According to r²SCAN, Ba3LaAs2(100) (Immm, no. 71) (4.7 Å thick layer) has an electron work function of 2.39 eV.
At the PBEsol level, a thin (110)-oriented layer of PtGa (thickness of about 10 Å, with substitution of the outermost Ga by Mg) shows an electron work function of 3.76 eV.
At the PET-OMat-S (machine-learned potential) level, Sb(Sn) (site 2 of 3) in CdSn5O6 (Pmm2, no. 25) (1 out of 10) shows a substitutional energy of 0.49 eV.
According to PET-MAD-S 1.6 (machine-learned potential), Sn2Si4C5Ge (Pm) has an average volume per atom of 13.6 Å³/atom.
According to PBEsol, the (010) surface of TiSiN2O (Cc) (5.8 Å film) has a surface energy σ of 1.59 J m⁻².
According to PBE, Ni2InSb(100) (Pmn2_1, no. 31) (7.7 Å thick layer) has a near-Fermi-level density of states (DOS, window half-width ≈ 0.2 eV) of 0.624 states/eV per atom.
At the PBEsol level, the (10-10) surface of wurtzite GaN (P63mc) (5.5 Å film) shows a valence band maximum below the vacuum level of 5.79 eV. In the lab, GaN (P63mc) shows an ionisation energy of 7.5 eV (p-type; sum of electron affinity and band gap).
According to PET-OMAD-S (machine-learned potential), Cl(Se) in 1T-hafnium diselenide (P-3m1, no. 164) (1 out of 18) (remark: doubtful: it includes the strain energy of another functional's geometry) has a substitutional energy of -0.70 eV.
At the PBEsol level, anosovite-type tantalum(V) nitride(001) (5.1 Å thick layer) shows a mean nearest-neighbour distance of 1.929 Å, a slab thickness between the outermost nuclei of 4.089 Å and a shortest interatomic contact of 1.874 Å.
According to MACE-MPA-0 (machine-learned potential), a neutral Al-on-P antisite (next to 4 Al) in Al2GaP3 (P3m1) (24-atom cell, from the pure elements) has an E_form of 3.05 eV.
According to HSE06@PBE, GaAlO3 (Cm, no. 8) has a calculated VBM–CBM gap of 4.69 eV. In experiments on GaAlO3 (alloy, R-3c), the band gap is 6.45 eV (film, XPS energy-loss onset).
At the PBE+D3(BJ) level, SnSSe (P6_3mc, no. 186) shows an average volume per atom of 23.9 Å³/atom.
At the PBE level, Ta2W2Mo(110) (I4mm, no. 107) (4.6 Å thick layer) shows an electron work function of 4.55 eV.
At the LDA level, a sheet of alpha-MoO3 (Pnma) (2 layers) shows a valence band maximum below the vacuum level of 8.70 eV. In the lab, MoO3 (Pnma) shows an ionisation energy of 9.5 eV.
According to PBE+D3(BJ), F(O) (site 3 of 6) in Mg2CdZn3O6 (P3m1, no. 156) (1 out of 18) (remark: doubtful: it includes the strain energy of another functional's geometry) has a substitutional energy of -0.23 eV.
At the WC level, the (110) surface of zinc-blende GaAs (F-43m) (8.2 Å film) (remark: doubtful: it includes the strain energy of another functional's geometry) shows a surface energy σ of 0.70 J m⁻². In experiments on it, the surface energy is 0.73 J/m² (single crystal, (110) face, indentation bend fracture).
According to PBEsol, Ge(In) in InAl3O6 (R3, no. 146) (1 out of 4) has a cell length a of 4.952 Å, a unit-cell parameter c of 13.30 Å, an average distance from the impurity site to the 6 nearest atoms of 2.125 Å and a relative variation of the volume per atom of -0.622 %.
According to HSE06, CdPb2Hg3S3Se3 (P31m, no. 157) (remark: doubtful: it includes the strain energy of another functional's geometry) has a ΔH_mix relative to CdHgSSe (P3m1) and PbHgSSe (P3m1) of 5.354 meV per atom.
According to vdW-DF-cx, B1 zinc oxide(001) (6.4 Å thick layer) has a valence band maximum below the vacuum level of 4.87 eV. Measurements on ZnO (P63mc) find an ionisation energy of 7.4 eV.
At the PBE0 level, Na4SiGeO6 (Cm, no. 8) (remark: doubtful: it includes the strain energy of another functional's geometry) shows a ΔH_mix relative to Na2SiO3 (Cmc21) and Na2GeO3 (Cmc21) of 2.55 meV per atom.
According to PBE+D3(BJ), Se(S)^0 (site 4 of 6) in W5S6Se4 (Cm, no. 8) (30-atom supercell, referenced to the pure elements) has an E_form of 0.62 eV.
At the MACE-MPA-0 (machine-learned potential) level, Pb3Cd2SeTe4 (R-3m, no. 166) shows a Voigt–Reuss–Hill shear modulus of 15.85 GPa, an E_VRH of 42.26 GPa, a C11 of 61.78 GPa, a C12 of 34.16 GPa, a C13 of 31.37 GPa and a C33 of 63.79 GPa.
According to GFN1-xTB (tight binding), Ga5AlN6 (R3, no. 146) has a C44 of 41.66 GPa, a Hill-averaged Poisson ratio of 0.274 and an empirical-model Hv of 7.848 GPa.
According to HSE06@PBE, Na2PdAs2(100) (Cmcm, no. 63) (12.0 Å thick layer) has a valence band maximum below the vacuum level of 3.93 eV.
At the LDA level, a thin (11-20)-oriented layer of HfWC (thickness of about 8 Å, with substitution of the outermost Hf by Zr) shows a near-Fermi-level density of states (DOS, window half-width ≈ 0.2 eV) of 0.721 states/eV per atom.
According to PET-MAD-S 1.6 (machine-learned potential), the (010) surface of CoTe2 (Pnnm) (18.6 Å film) has a surface energy σ of 0.37 J m⁻².
At the GFN1-xTB (tight binding) level, V(Ge)^0 (site 1 of 2) in Si2CGe (P3m1, no. 156) (cell size N_atoms = 32) shows a near-Fermi-level density of states (DOS, window half-width ≈ 0.4 eV) of 0.181 states/eV per atom.
According to PBEsol, the (001) surface of molybdenum digermanide (MoGe2) (Pnma, no. 62) (17.1 Å thick layer) has a surface energy σ of 2.44 J m⁻².
According to r²SCAN, Ni3Te2(010) (P2_1/m, no. 11) (3.8 Å thick layer) (remark: doubtful: it includes the strain energy of another functional's geometry) has a surface energy σ of 0.77 J m⁻².
According to r²SCAN, V(O)^0 in cadmium oxide (CdO) (P4_2/mnm, no. 136) (cell size N_atoms = 32) has a mean outward relaxation of the nearest neighbours around the defect of -0.220 Å and a maximum host-atom displacement of 0.245 Å.
According to PW91, the (110) surface of ZnTe (F-43m) (10.7 Å film) has a valence band maximum below the vacuum level of 5.17 eV. As measured, the (110) surface of ZnTe (F-43m) has an ionisation energy of 5.76 eV ((110) face).
According to PBEsol, wurtzite gallium antimonide(10-10) (P6_3mc, no. 186) (11.4 Å thick layer) has a valence band maximum below the vacuum level of 4.50 eV. In experiments on GaSb (F-43m), the ionisation energy is 4.8 eV (photoemission threshold).